First-principles data

TPSS predicts that ordered Sn0.5Ge0.25Si0.25 [P-4m2] has an enthalpy of formation of 0.10 eV atom⁻¹.

MACE-MPA-0 (machine-learned potential) predicts that NiAgPt2 [P4/mmm] (remark: without LO-TO splitting) has a highest optical phonon frequency at Γ of 198 cm^-1.

Experimentally, In0.5Ga0.5P (alloy, F-43m) has a band gap of 1.9 eV (295 K). PBEsol predicts that ordered In0.5Ga0.5P [P3m1] has a theoretical lowest direct band-gap energy E_dir of 0.606 eV.

PBE gives NiAuCu2In2 [P3m1] a mean density of states in a window of roughly ±0.2 eV centred on E_F of 0.292 states/eV per atom.

GFN1-xTB (tight binding) gives Ti2HfO5 [Cm] a mean density of states in a window of roughly ±0.4 eV centred on E_F of 0.916 states/eV per atom.

PBEsol predicts that a free-standing 2D crystal of HfZrP2I2 has an average nearest-neighbor distance ⟨d_NN⟩ of 2.673 Å, a vertical height h between the lowest and highest atoms of 3.251 Å, a unit cell dimension a of 3.829 Å, a b of 6.628 Å and an average distance from the I site to its 3 nearest neighbors of 3.023 Å.

SevenNet-l3i5 (machine-learned potential) gives ordered In0.4Ga0.6Sb [R3m] (remark: without LO-TO splitting) a highest optical phonon frequency at Γ of 176 cm^-1.

PBE predicts that Ag3In3Au2 [Pmm2] (pressure: 4 GPa) has a mean density of states in a window of roughly ±0.2 eV centred on E_F of 0.247 states/eV per atom.